First-principles data

Task: estimate the LDA result for CLiO$_2$ in P2$_1$/c.
Answer: cell volume per atom 9 Å³/atom

Task: estimate the PBE+U result for ordered Ba$_{0.25}$Sr$_{0.75}$NiF$_4$ in Cm.
Answer: E$_f$ -3.3 eV atom⁻¹

Q: What does r2SCAN give for Au$_2$Cd$_3$Ni$_3$ in Pmmm (+2.25% shear deformation between [100] and [001])?
A: The DOS within ~0.2 eV of E$_F$ is 0.391 states/eV per atom.

Q: What does PBE+D3(BJ) give for TaW3S4Se4 in P3m1 (-0.5% uniaxial strain along [1-100])?
A: The DOS within ~0.4 eV of E$_F$ is 0.196 states/eV per atom, the strain energy is 0.303 meV/atom and the axial stress under uniaxial loading (tensile positive) is -1.027 GPa.

Q: What does revTPSS give for rhombohedral Ba$_2$BiO$_6$Ta?
A: The cell volume per atom is 16 Å³/atom.

Q: What does PBE give for HfIrNbO$_8$V in Pmmm?
A: The magnetization M is 0.1 Bohr magnetons per atom.

Task: estimate the PBEsol result for rock-salt MgS in Fm$\bar{3}$m (+1.5% biaxial strain parallel to (111)).
Answer: hole effective mass (harmonic mean over directions) 0.480 m_0, strain energy 3.990 meV/atom and ⟨σ$_∥$⟩ (tension positive) 2.415 GPa

Q: What does LDA give for SiCO4 in C2221 (at 15 GPa)?
A: The calculated E$_g$^dir is 6.609 eV.

Q: What does r2SCAN give for LaCuOS in P4/nmm?
A: The calculated E$_g$^dir is 1.965 eV.
In the lab, LaCuOS (P4/nmm) shows a band gap of 3.1 eV (ZrCuSiAs type).

Q: What does PBEsol give for ordered Ta$_{3.5}$Nb$_{0.5}$CN in Pm (-1.2% biaxial strain parallel to (010))?
A: The cell volume per atom is 13 Å³/atom.

Task: estimate the revPBE result for AlFe in Pm$\bar{3}$m.
Answer: magnetization M 0.4 Bohr magnetons per atom

Q: What does PBE+U give for Cd$_2$CoGe$_2$O$_7$ in P$\bar{4}$2$_1$m?
A: The magnetization M is 0.0 Bohr magnetons per atom.

Q: What does PET-MAD-S 1.6 (machine-learned potential) give for AlC$_4$SiW$_6$ in P$\bar{6}$m2?
A: The cell volume per atom is 12 Å³/atom.

Task: estimate the r2SCAN result for Ga$_2$N$_3$Y in Immm (remark: without LO-TO splitting).
Answer: highest-frequency Γ mode without LO–TO splitting 613 1/cm

Task: estimate the PBE result for CrF$_3$K in Pm$\bar{3}$m.
Answer: DOS within ~0.2 eV of E$_F$ 0.188 states/eV per atom, spin polarization near the Fermi level 100 % and largest on-site spin moment 4.063 μB
Experimentally, CrF3K (C2/m) has an ordered moment of 3.34 μB (for Cr, at 10 K, by neutron diffraction, on a polycrystal).

Task: estimate the HSE06@PBE result for Hf$_2$O$_6$SnSr in P4/mmm.
Answer: calculated E$_g$^dir 4.245 eV

Q: What does PBE give for CuF$_4$Sc in R$\bar{3}$m (remark: doubtful)?
A: The hole effective mass (harmonic mean over directions) is 5.990 m_0.

Task: estimate the PET-OMat-S (machine-learned potential) result for EuGa$_4$ in I4/mmm (+3% biaxial strain parallel to (001)).
Answer: strain energy 9.341 meV/atom and ⟨σ$_∥$⟩ (tension positive) 2.226 GPa

Q: What does vdW-DF give for CoNiTe$_2$ in R$\bar{3}$m?
A: The DOS within ~0.2 eV of E$_F$ is 1.165 states/eV per atom and the mean magnitude of the group velocity on the Fermi surface is 3.456 10⁵ m/s.

Task: estimate the WC result for FeNi$_3$ in Pmmn.
Answer: magnetization M 1.2 Bohr magnetons per atom
As measured, FeNi3 (Cu3Au type, Pm-3m) has a saturation moment per atom of 1.2 μB (ordered, approximate).

Q: What does MACE-MPA-0 (machine-learned potential) give for BaNbO$_4$Sr in I4mm?
A: The E$_f$ is -2.8 eV atom⁻¹.

Q: What does PBE give for ThCr2Si2-type Co$_2$LaP$_2$ in I4/mmm (antiferromagnetic order between adjacent (100) planes)?
A: The magnetization M is 0.0 Bohr magnetons per atom.
In experiments on Co2LaP2 (tetragonal, I4/mmm), the saturation moment per atom is 0.156 μB (magnetic measurement).

Task: estimate the PBEsol result for AgCu2Ga in F-43m (remark: without LO-TO splitting).
Answer: highest-frequency Γ mode without LO–TO splitting 191 1/cm

Q: What does LDA give for CdMgO$_3$Zn in P3m1 (-1% biaxial strain parallel to (11$\bar{2}$0))?
A: The cell volume per atom is 10 Å³/atom.

Task: estimate the MEAM (force field) result for Mn3Fe8Co in R32 (-1.5% uniaxial strain along [1-100]).
Answer: strain energy 0.734 meV/atom and axial stress under uniaxial loading (tensile positive) -1.474 GPa

Q: What does PBE+U give for BaCo2Bi2O8 in R-3?
A: The E$_f$ is -1.5 eV atom⁻¹.

Q: What does Stillinger-Weber (force field) give for ordered HgS$_{0.5}$Se$_{0.5}$ in P3m1 (remark: without LO-TO splitting)?
A: The highest-frequency Γ mode without LO–TO splitting is 339 1/cm.

Q: What does r2SCAN give for alpha-N$_4$Si$_3$ in P31c?
A: The calculated E$_g$^dir is 5.368 eV.
Experimentally, it has an optical gap of 5.6 eV (powder, diffuse reflectance edge).

Task: estimate the PBE result for hexagonal InN (+1.5% biaxial strain parallel to (0001)).
Answer: strain energy 4.839 meV/atom and ⟨σ$_∥$⟩ (tension positive) 3.430 GPa

Task: estimate the MACE-MPA-0 (machine-learned potential) result for HfZr2NbO8 in P2/m (remark: without LO-TO splitting).
Answer: highest-frequency Γ mode without LO–TO splitting 638 1/cm

Q: What does PBE0@PBE give for YLuAl2O6 in P-3m1 (+1% biaxial strain in the (10-10) plane)?
A: The calculated E$_g$^dir is 6.435 eV.

Q: What does r2SCAN give for Co6ZnGeC2 in P4/mmm (+1.6% biaxial strain in the (001) plane, other dimensions held)?
A: The DOS within ~0.2 eV of E$_F$ is 0.635 states/eV per atom, the strain energy is 9.006 meV/atom and the ⟨σ$_∥$⟩ (tension positive) is 8.623 GPa.